First-principles data

formula & symmetry & case & theory & remark & volume [Å³ per atom] & observed \\
\hline
C3Pb2Si3 & Pm, No. 6 & - & LDA & - & 15 & - \\
IrMo2Rh & I4/mmm, No. 139 & - & MACE-MPA-0 (machine-learned potential) & - & 15 & - \\
AlFe2Zr2 & Immm, No. 71 & -1.5% [100] uniaxial strain & HSE & - & 16 & - \\
BaN8OSi6 & Imm2, No. 44 & -1.2% isotropic strain within the (001) plane & GGA-PBEsol & - & 12 & - \\
Rh7Ti & Fm-3m, No. 225 & - & GFN1-xTB (tight binding) & - & 14 & - \\
AuBaSi & P-6m2, No. 187 & - & GGA-PBEsol & - & 26 & - \\
linzhiite (FeSi2) & - & -1.6% isotropic strain within the (001) plane & HISS & - & 11 & unstrained FeSi2 (P4/mmm): volume = 12.47 Å³/atom (diffraction) \\
Al2VZr & I4/mmm, No. 139 & - & r²SCAN & - & 17 & - \\
CsYIn2Br3Cl3 & P1 & - & HSE & - & 40 & - \\
BaPb2I6 & R-3m & - & rVV10 & - & 45 & - \\
Ge2Sc & Cmcm, No. 63 & +2% isotropic strain within the (001) plane & r²SCAN & - & 19 & - \\
Se2W & P63mc, No. 186 & - & LDA & - & 20 & Se2W (P63/mmc): volume = 20.26 Å³/atom (diffraction) \\
GeSn2Te3 & P-3m1 & - & PET-OMat-S (machine-learned potential) & - & 31 & - \\
AlO4W & C2/m, No. 12 & +2% isotropic strain within the (001) plane & HSE & - & 10 & unstrained AlO4W (C2/m): volume = 9.78 Å³/atom (diffraction) \\
InO6RuSr2 & Fm-3m, No. 225 & - & SCAN+rVV10 & not the ground state & 13 & - \\
AlTa8 & I4/mmm, No. 139 & +0.5% isotropic strain within the (001) plane & HSE & - & 18 & - \\
Rh2Sb & Fm-3m, No. 225 & - & GGA-PBEsol & - & 18 & Rh2Sb (Pnma): volume = 15.89 Å³/atom (diffraction) \\
InAl3P3As & P3m1 & - & GFN1-xTB (tight binding) & - & 23 & - \\
Sb2Se2BrCl & Pm & - & rVV10 & - & 30 & - \\
IrRu & Pm-3m, No. 221 & - & LDA & doubtful & 14 & - \\
GeSc2Si & Amm2, No. 38 & - & HSE & - & 18 & - \\
BSiTa2 & P63/mmc, No. 194 & - & HISS+SOC & - & 14 & - \\
cubic Nb3Sn & - & - & r2SCAN+D3(BJ)-ATM & - & 18 & volume = 18.33 Å³/atom (diffraction) \\
Mo4Ti3 & R3m, No. 160 & - & MACE-MPA-0 (machine-learned potential) & - & 16 & - \\
GaOPZn & Pca21, No. 29 & - & GGA-PBEsol & - & 15 & - \\
Ta2PdSb3 & P-4m2 & - & LDA & - & 20 & - \\
AlBGa2N4 & P-42m, No. 111 & +1.5% isotropic strain within the (001) plane & MS2 & - & 10 & - \\
Al3As2InSb2 & P3m1, No. 156 & - & GGA-PBEsol & - & 27 & - \\
F3Si & Fm-3m, No. 225 & - & PET-MAD-S 1.6 (machine-learned potential) & - & 14 & - \\
Cu2GaInS4 & I-4, No. 82 & -1.5% [110] uniaxial strain & HSE & - & 20 & - \\
Ag4Br2ClI5 & Cm, No. 8 & - & rVV10 & - & 32 & - \\
CaS4Sr3 & Cmmm, No. 65 & - & AM05 & - & 26 & - \\